| compound | symmetry | case | method | result | measured |
|---|---|---|---|---|---|
| Cu2O7Ti3 | #14 | - | r2SCAN | shear modulus G 44 GPa; Young modulus 118 GPa | - |
| Cs6RbSiAs7S15 | P1 | neutral As vacancy, As-rich | r2SCAN+rVV10 | formation energy 0.7 eV | - |
| Cs2SnO3 (cesium stannate) | #63 | (110) slab | r2SCAN | ionization potential 3.2 eV | - |
| As2O6Sr | #162 | - | r2SCAN | shear modulus G 66 GPa; Young modulus 168 GPa | - |
| GaAl3O6 | Pc | - | r2SCAN | shear modulus G 147 GPa; Young modulus 368 GPa | - |
| Bi2Pb2Sr | #63 | - | r2SCAN+rVV10 | atomic volume 33 Å³/atom | - |
| AgAsS2 | R-3 | - | r2SCAN | atomic volume 22 Å³/atom | volume 21.44 Å³/atom (diffraction) |
| Pt8Ta3Ti(001) | #38 | - | r2SCAN | surface energy 1.9 J m-2 | - |
| PbSnTe2 | P21/m | - | r2SCAN+rVV10 | heat of formation -0.3 eV/atom | - |
| NbSi4Ta(311) | #22 | slab: large | BEEF-vdW, on RPBE's structures | BEEF-vdW hydrogen adsorption energy E_ads -0.17 eV | - |
| GeSbTe2I | R-3m | (0001) surface | r2SCAN+rVV10 | surface energy 0.1 J m-2 | - |
| CuInMgTe3(010) | #8 | - | r2SCAN+rVV10 | surface energy 0.5 J m-2 | - |
| Mg5CdSn6As12 | I-4 | - | HSE06 | calculated bandgap 0.7 eV | - |
| NaBiS2 | P2/c | - | r2SCAN+rVV10 | crystallographic density Dx 5.30 g/cm3; energy above the convex hull of competing phases 12 meV per atom; crystal binding energy relative to isolated atoms 3.34 eV/atom | - |
| Al2O5Si | #15 | - | r2SCAN | crystallographic density Dx 4.10 g/cm3; crystal binding energy relative to isolated atoms 6.31 eV/atom | Al2O5Si (andalusite, Pnnm): density 3.16 g/cm³ (printed as specific gravity) |
| CsS6TaTi2 | #193 | - | r2SCAN | magnetization M 0.0 μB per atom | - |